First-principles data

| Formula | Space group | System | Functional | Calculated band gap [eV] | observed |
|---|---|---|---|---|---|
| AlBN₂ | Pmc2₁ | (100) in-plane biaxial strain of -3.6% | RS-DDH | 6.25 | - |
| ordered W₀.₅Mo₀.₅Rh₃ | P6̄m2 | - | HSE06 | 0.00 | - |
| Hf₂S | P6₃/mmc | - | rev-vdW-DF2 | 0.00 | - |
| kesterite Cu₂GeTe₄Zn | - | ε_biax = +1% in the (110) plane, all other strains zero | HSE06 | 0.68 | - |
| O₂Sr | Cmcm | +1.5% strain applied along the [001] axis | GW (G0W0 from HSE06) | 5.76 | - |
| O₉W₂Y₂ | P1̄ | - | HSE06 | 4.44 | - |
| Ag₂Cs₂KP₂Rb | Pm | - | HSE06 | 1.71 | - |
| Li3AgCl4 | R3m | -1% biaxial strain in the (0001) plane | evGW@r²SCAN | 5.98 | - |
| CuPd₄Si₃ | P4/mmm | - | WC | 0.00 | - |
| Cu₄In₂MgTi | P4/mmm | - | HSE06 | 0.00 | - |
| Al₂GaInSb₄ | P4̄2m | - | SCAN0 | 1.53 | - |
| CaAlGaTe4 | Ama2 | - | DSH | 1.76 | - |
| ordered Cd₀.₂Zn₀.₈S | R3m | shear strain of +5.4% between the [0001] and [112̄0] directions | v2-sregTM | 1.77 | Cd0.2Zn0.8S (alloy, F-43m): band gap = 3.25 eV (film, 190 nm, optical absorption) |
| GePbSi | C2/m | - | vdW-DF-cx | 0.00 | - |
| Al₃Ga₂PSb₄ | R3m | - | HISS | 1.01 | - |
| Ga₂IrRu | P4/mmm | - | PBEsol | 0.00 | - |